PBE+D3(BJ) gives BiSb3S2Te4 [Cm] a lattice parameter along the a axis of 19.52 angstrom, a cell parameter along the b axis of 4.173 angstrom, a c of 7.219 angstrom, a ρ of 6.546 g/cm^3, an average nearest-neighbor distance of 2.890 angstrom and a conventional unit cell angle β of 97.67 °.
PBEsol predicts that Bi2RuFeO6 [R3] (-1.2% biaxial strain in the (0001) plane) has a lattice parameter along the a axis of 5.550 angstrom, a c of 13.61 angstrom, a ρ of 9.207 g/cm^3, an average nearest-neighbor distance of 2.060 angstrom, a shortest Bi–X distance (X in the first shell) of 2.330 angstrom and a longest Bi bond length in the first coordination shell of 2.406 angstrom.
PBEsol gives SrCuNiAs2 [I-4m2] a lattice parameter along the a axis of 4.127 angstrom, a c of 10.31 angstrom, a ρ of 6.800 g/cm^3, an average nearest-neighbor distance of 2.562 angstrom, a shortest As–X distance (X in the first shell) of 2.398 angstrom and a longest As bond length in the first coordination shell of 2.398 angstrom.
PBEsol predicts that Hf5C2N3 [I4/mmm] (-2.4% uniaxial strain along [001]) has a lattice parameter along the a axis of 3.219 angstrom, a c of 22.18 angstrom, a ρ of 13.85 g/cm^3, an average nearest-neighbor distance of 2.201 angstrom, a shortest C–X distance (X in the first shell) of 2.182 angstrom and a longest C bond length in the first coordination shell of 2.277 angstrom.
PBE gives TiTl2F6 [P-3m1] a lattice parameter along the a axis of 6.039 angstrom, a c of 4.982 angstrom, a ρ of 6.023 g/cm^3 and an average nearest-neighbor distance of 2.152 angstrom. In the lab, TiTl2F6 (P-3m1) shows a = 5.961, c = 4.856 Å (powder X-ray diffraction).
PBE predicts that YGe2TaO6 [P4/mmm] (under 12 GPa pressure) has a lattice parameter along the a axis of 4.056 angstrom, a c of 8.125 angstrom, a ρ of 6.350 g/cm^3, an average nearest-neighbor distance of 2.121 angstrom and an average Ge-site bond length (12 nearest neighbors) of 2.887 angstrom.
PBE predicts that In9Fe3Sc2 [Ama2] has a lattice parameter along the a axis of 10.20 angstrom, a cell parameter along the b axis of 8.152 angstrom and a c of 13.91 angstrom.
r2SCAN gives Ni3Pd3FeMn [Pmmm] (+2.4% axial strain in the [010] direction) a lattice parameter along the a axis of 3.653 angstrom, a cell parameter along the b axis of 3.826 angstrom, a c of 7.432 angstrom, a ρ of 9.687 g/cm^3, an average nearest-neighbor distance of 2.550 angstrom and a shortest Mn–X distance (X in the first shell) of 2.645 angstrom.
PBE predicts that Ga2TiO5 [C2/c] (+1.6% uniaxial strain along [010]) has a lattice parameter along the a axis of 10.06 angstrom, a cell parameter along the b axis of 5.110 angstrom, a c of 7.030 angstrom, a ρ of 5.244 g/cm^3, an average nearest-neighbor distance of 1.936 angstrom and a shortest O–X distance (X in the first shell) of 1.883 angstrom.
r2SCAN gives Ta2O5 [Cm] a lattice parameter along the a axis of 12.67 angstrom, a cell parameter along the b axis of 7.004 angstrom, a c of 7.166 angstrom, a ρ of 8.153 g/cm^3, an average nearest-neighbor distance of 1.939 angstrom and a conventional unit cell angle β of 121.9 °. Measurements on Ta2O5 (phase not stated) find a density of 8.2 g/cm³ (given as specific gravity).
LDA predicts that dichromium tritelluride [R-3] has a lattice parameter along the a axis of 6.641 angstrom, a c of 17.10 angstrom, a ρ of 7.424 g/cm^3, an average nearest-neighbor distance of 2.646 angstrom, a shortest Te–X distance (X in the first shell) of 2.640 angstrom and a longest Te bond length in the first coordination shell of 2.666 angstrom. Experimentally, Cr2Te3 (P-31c) has a density of 7 g/cm³.
PBE+U gives SnFeLa3O8 [Cmcm] a lattice parameter along the a axis of 6.104 angstrom, a cell parameter along the b axis of 17.71 angstrom and a c of 7.411 angstrom.
rev-vdW-DF2 predicts that In4ISe2S [Cm] has a lattice parameter along the a axis of 11.47 angstrom, a cell parameter along the b axis of 7.092 angstrom, a c of 8.157 angstrom, a ρ of 5.451 g/cm^3, an average nearest-neighbor distance of 2.822 angstrom and a conventional unit cell angle β of 134.5 °.
PBE+D3(BJ) predicts that ZrCl3 [P63/mcm] (+0.75% uniaxial strain along [1-100]) has a lattice parameter along the a axis of 6.363 angstrom, a c of 6.006 angstrom, a ρ of 3.130 g/cm^3, an average nearest-neighbor distance of 2.544 angstrom, a shortest Zr–X distance (X in the first shell) of 2.544 angstrom and a longest Zr bond length in the first coordination shell of 2.545 angstrom. In the lab, unstrained ZrCl3 (P63/mcm) shows a = 6.383, c = 6.139 Å. In the lab, unstrained ZrCl3 (phase not stated) shows a density of 3 g/cm³ (291 K).
PBE predicts that ordered Si0.125Ge0.875 [P-43m] has a lattice parameter along the a axis of 5.714 angstrom, a ρ of 4.776 g/cm^3, an average nearest-neighbor distance of 2.458 angstrom, a shortest Ge–X distance (X in the first shell) of 2.442 angstrom and a longest Ge bond length in the first coordination shell of 2.485 angstrom.
PBEsol predicts that indium monobismuthide [Pmmn] (biaxially strained by -2% in the (001) plane) has a lattice parameter along the a axis of 5.438 angstrom, a cell parameter along the b axis of 6.077 angstrom, a c of 3.451 angstrom, a ρ of 9.430 g/cm^3, an average nearest-neighbor distance of 3.039 angstrom and a shortest In–X distance (X in the first shell) of 3.039 angstrom.